Computed values

* rhombohedral HgZn3OTe3 (R3m): PBEsol lowest optical phonon at the zone centre (negative if imaginary) -164.7 cm⁻¹
* tetragonal magnesium sulfide (MgS) (P42/mnm), -2% biaxial strain in the (110) plane: DSH calculated band gap 5.6 eV
* CsBeSb (P-6m2): PBEsol bulk modulus 32 GPa
* cubic MoRu (Pm-3m): r2SCAN (remark: doubtful) volume 15 Å³/atom
* InGaAl2N4 (I-42m), +1.2% biaxial strain in the (001) plane: evGW0@r2SCAN calculated band gap 3.3 eV
* orthorhombic HfMoZrCN2 (Cmcm), at 8 GPa: PBEsol density of states within about 0.4 eV of the Fermi level 0.511 states/eV per atom
* monoclinic PbSiGe2 (C2/m), on the lattice of SnSiGe2: PBEsol (remark: without LO-TO splitting) highest zone-center phonon frequency 388 cm-1
* cubic Au3Ge (Pm-3m): r2SCAN+D3(BJ)+SOC volume 17 Å³/atom
* trigonal TiSi4TaC6 (P3m1), -1.2% biaxial strain in the (10-10) plane: WC calculated band gap 0.0 eV
* orthorhombic ordered Cd0.25Zn0.75Se0.25Te0.75 (Amm2), +1% biaxial strain in the (010) plane: r2SCAN calculated smallest direct gap 1.250 eV
* rutile-type ruthenium(IV) oxide, -1.5% biaxial strain in the (110) plane: SevenNet-l3i5 (machine-learned potential) lowest optical phonon at the zone centre (negative if imaginary) 83.88 cm⁻¹
* tetragonal LaAgGa6 (P4/mmm): HSE03 density of states within about 0.2 eV of the Fermi level 0.197 states/eV per atom
* rhombohedral Ga3VO7 (R3m), +2% biaxial strain in the (11-20) plane: GFN1-xTB (tight binding) energy relative to the unstrained cell 4.961 meV/atom, mean in-plane stress, positive in tension 3.272 GPa
* orthorhombic Ag2SnSe2Te (Cmc21): r2SCAN formation energy -0.2 eV/atom
* cubic ordered Al0.25In0.75P (Pm-3m): HSE06 (remark: without LO-TO splitting) highest zone-center phonon frequency 294 cm-1
* orthorhombic YMn2SnSi (Cmcm): PBEsol net magnetic moment 0.8 μB/atom
* tetragonal SnCd4Se5 (I-4), +2% biaxial strain in the (001) plane: r2SCAN lowest optical phonon at the zone centre (negative if imaginary) 36.27 cm⁻¹, mean electronic relative permittivity 7.082, long-wavelength refractive index (mean over directions) 2.661
* tetragonal BeCuAgGeTe4 (I-4): r2SCAN+SOC volume 27 Å³/atom
* rhombohedral LuAgSSe (R-3m): r2SCAN formation energy -1.4 eV/atom
* Ga2BP3 (P3m1), +1.2% uniaxial strain along [0001]: B3LYP calculated smallest direct gap 2.195 eV
* trigonal Hf3C2N (P-3m1), +3.6% shear strain between [0001] and [1-100]: PBEsol calculated band gap 0.0 eV
* monoclinic Mg2CdN2 (C2/m), on the lattice of Mg2ZnN2: r2SCAN (remark: without LO-TO splitting) highest zone-center phonon frequency 751 cm-1
* triclinic ordered Zn0.5Cd0.5N6 (P1): HSE06 highest zone-centre vibration of the computed cell 2290 cm⁻¹
* tetragonal Ti3Pd5 (P4/mmm), +1.5% biaxial strain in the (001) plane: r2SCAN strain normal to the (001) plane -1.367 %
* cubic Ni3In (Pm-3m), +2% uniaxial strain along [110], other dimensions held: PBEsol calculated band gap 0.0 eV; vs experiment: unstrained Ni3In (P63/mmc): band gap = 0 eV (a metal, no gap)
* monoclinic ordered Rb0.25K0.5Na0.25Br (P2/m), on the lattice of RbK2NaI4: HSE12s calculated band gap 4.9 eV
* RuIrGa2 (Fm-3m): vdW-DF-C09 density of states within about 0.2 eV of the Fermi level 0.342 states/eV per atom
* trigonal Rb2LiAlF6 (P-3m1): HSE06 lattice constant a 5.955 Å, lattice constant c 4.953 Å, density 3.481 g/cm³, mean distance to the nearest neighbour 2.067 Å
* monoclinic V2Al3 (C2/m): PBEsol density of states within about 0.2 eV of the Fermi level 0.402 states/eV per atom, shear modulus (Hill average) 90.37 GPa, Young's modulus (Hill average) 222.0 GPa, Drude plasma energy (mean over directions) 3.494 eV, resistivity times mean free path, ρλ (mean over directions) 18.41 10⁻¹⁶ Ω m², Poisson's ratio (Hill average) 0.228
* orthorhombic Hf3PbC (Cmcm): MACE-MPA-0 (machine-learned potential) (remark: without LO-TO splitting) highest zone-center phonon frequency 413 cm-1
* Pb5C4Ge (Cm): PBEsol (remark: without LO-TO splitting) highest zone-center phonon frequency 514 cm-1
* orthorhombic magnesium orthovanadate (Mg3V2O8) (Cmce), +1% biaxial strain in the (001) plane: DD-RSH-CAM calculated smallest direct gap 6.965 eV; vs experiment: unstrained Mg3V2O8 (Cmce): optical gap = 3.85 eV (fundamental absorption boundary, optical absorption)